formula & symmetry & functional & volume [Å³/atom] & measured \\
\hline
PdSi & P213, no. 198 & DFT-r2SCAN & 14.2 & PdSi (Pnma): volume 14.51 Å³/atom (diffraction) \\